First-principles data

| Crystal | Space group | Case | observed | Functional | Remark | Result |
|---|---|---|---|---|---|---|
| KMnP (potassium manganese phosphide) | P4/nmm | at 2 GPa | KMnP (P4/nmm) at ambient pressure: ordered moment = 3.96 μB (powder, for Mn, 12 K, neutron diffraction) | DFT-LDA | not the ground state | near-Fermi-level density of states (DOS, window half-width ≈ 0.2 eV) 0.786 states/eV per atom; spin polarization around the Fermi energy -33.72 %; largest single-site spin moment (m_max) 1.571 μ_B |
| Ge3As4 | I-43d | -1.6% biaxial strain in the (001) plane | - | r²SCAN | without LO-TO splitting | highest optical phonon frequency at Γ 271 1/cm |
| Sc2O3 | R-3c | on the lattice of Ga2O3 | unstrained Sc2O3 (Ia-3): band gap = 6.0 eV (approximate) | GGA-PBE | - | computed E_gap 4.59 eV |
| ordered TiNbSi1.25Ge0.75 | Pm | -1.5% uniaxial strain along [100] | - | GGA-PBEsol | - | a-axis lattice constant 8.672 Å; lattice parameter b 3.568 Å; lattice parameter c 8.879 Å; density ρ 6.248 g/cm3; mean nearest-neighbour distance 2.568 Å; shortest Ge–neighbor distance in the first coordination shell 2.527 Å |
| CdZnTe2 | R3m | -2.4% biaxial strain in the (0001) plane | - | GGA-PBE | - | mh* (harmonic average over directions) 0.164 mₑ; ΔE vs. the undeformed cell 9.492 meV per atom; average in-plane stress (σxx + σyy)/2 (tensile > 0) -1.885 GPa |
| Al8C4S3O | R3m | +0.5% biaxial strain in the (0001) plane | - | GLLB-SC | - | computed minimum direct band gap 1.547 eV |
| PbFe2O4 (lead iron oxide) | Cc | - | - | GGA-PBE | - | a-axis lattice constant 5.382 Å; lattice parameter b 9.458 Å; lattice parameter c 8.786 Å; density ρ 5.686 g/cm3; mean nearest-neighbour distance 1.925 Å; β angle of the conventional unit cell 90.00 deg |
| beta-GaTe | - | - | - | PBE+D4 | doubtful | near-Fermi-level density of states (DOS, window half-width ≈ 0.2 eV) 0.019 states/eV per atom |
| LaTiSi2 (lanthanum titanium silicide) | Pmn21 | +1% biaxial strain in the (001) plane | - | GGA-PBE | - | near-Fermi-level density of states (DOS, window half-width ≈ 0.2 eV) 0.710 states/eV per atom; ΔE vs. the undeformed cell 2.448 meV per atom; average in-plane stress (σxx + σyy)/2 (tensile > 0) 2.012 GPa |
| MnFe6Pt intermetallic | Cmmm | - | - | GGA-PBE | - | longest Mn bond length in the first coordination shell 2.504 Å |
| Fe5Pt3Ni2 intermetallic | P4/mmm | +0.75% uniaxial strain along [100] | - | GGA-PBEsol | - | lattice parameter c 17.98 Å; density ρ 12.98 g/cm3; mean nearest-neighbour distance 2.550 Å; shortest Ni–neighbor distance in the first coordination shell 2.493 Å; longest Ni bond length in the first coordination shell 2.652 Å; ⟨ε⊥⟩ -0.202 % |
| Li2AsBiO6 | R3 | - | - | GGA-PBEsol | - | computed minimum direct band gap 1.837 eV |
| ordered HgTe0.75Se0.25 | P-43m | +0.8% uniaxial strain along [110] | - | Stillinger-Weber (force field) | - | volume 32.3 Å³/atom |
| NbWS3Te | P3m1 | - | - | TPSS | - | near-Fermi-level density of states (DOS, window half-width ≈ 0.2 eV) 0.705 states/eV per atom |
| InAl2Sb3 (indium aluminum antimonide) | P3m1 | - | - | GGA-PBE | - | Debye characteristic temperature from elastic data 245.7 K |
| wurtzite MgO | P63mc | +0.75% biaxial strain in the (0001) plane | unstrained MgO (Fm-3m): volume = 9.34 Å³/atom (diffraction) | GGA-PBE | - | volume 12.2 Å³/atom |
| ZnO (zinc oxide) | F-43m | +1.5% biaxial strain in the (111) plane | unstrained ZnO (wurtzite, P63mc): hole mass = 0.59 m_e | LDA (VWN) | - | mh* (harmonic average over directions) 0.376 mₑ |
| Mg2Si (magnesium silicide) | Fm-3m | - | bulk modulus = 55 GPa | r²SCAN | - | bulk elastic modulus 59 GPa |
| ordered Hg0.25Mg0.75S0.5Se0.5 | P3m1 | -3% biaxial strain in the (11-20) plane | - | r²SCAN | - | computed minimum direct band gap 1.459 eV |
| Hf3TiC2N2 | P4mm | - | - | GGA-PBE | - | near-Fermi-level density of states (DOS, window half-width ≈ 0.2 eV) 0.246 states/eV per atom |
| B3N2As | Imm2 | - | - | GFN1-xTB (tight binding) | - | volume 8.2 Å³/atom |
| K2MnCoF6 (potassium manganese cobalt fluoride) | P4/mmm | +1.6% uniaxial strain along [100] | - | DFT-LDA | not the ground state | near-Fermi-level density of states (DOS, window half-width ≈ 0.2 eV) 0.559 states/eV per atom; spin polarization around the Fermi energy -69.96 %; largest single-site spin moment (m_max) 4.413 μ_B |
| ordered Sn0.125Si0.875C | P3m1 | -1.6% biaxial strain in the (0001) plane | - | PET-OMAD-S (machine-learned potential) | - | volume 10.7 Å³/atom |
| ordered In0.5Ga0.5P0.75Sb0.25 | Cm | - | - | r²SCAN | doubtful: it includes the strain energy of another functional's geometry | enthalpy of formation -0.32 eV per atom |
| ordered Cd0.5Hg0.5Se | P-4m2 | -3% biaxial strain in the (001) plane | - | PET-OMat-S (machine-learned potential) | - | ΔE vs. the undeformed cell 6.852 meV per atom; average in-plane stress (σxx + σyy)/2 (tensile > 0) -1.245 GPa |
| Zn2HfSnO6 (zinc hafnium tin oxide) | R3 | -1.5% uniaxial strain along [0001] | - | GGA-PBE | - | volume 11.7 Å³/atom |
| AlGa2Sb3Te9 | - | sheet | - | DFT-LDA | - | enthalpy of formation -0.12 eV per atom |
| Ge3Si11 | R3m | - | - | SevenNet-l3i5 (machine-learned potential) | - | single-crystal elastic constant C44 39.52 GPa; ν (Hill average) 0.284; theoretical Vickers hardness (Hv, empirical model) 6.580 GPa; longitudinal wave velocity of the polycrystalline aggregate 6.985 km s⁻¹; polycrystalline transverse sound velocity 3.836 km s⁻¹; Debye characteristic temperature from elastic data 460.7 K |
| ordered Sn0.375Si0.625 | P3m1 | on the lattice of Ge3Si5 | - | GGA-PBEsol | - | mean nearest-neighbour distance 2.319 Å; Sn-site bond length averaged over the 4 nearest neighbours 2.463 Å |
| HfZrO4 | Pc | at 12 GPa | - | rVV10 | doubtful | CBM effective mass 0.92 mₑ |
| ZrTiSe4 | - | sheet, -1.6% biaxial strain in its plane | - | DFT-LDA | - | computed E_gap 0.00 eV |
| CuSnO2 | - | sheet | - | r²SCAN | doubtful | near-Fermi-level density of states (DOS, window half-width ≈ 0.2 eV) 0.211 states/eV per atom |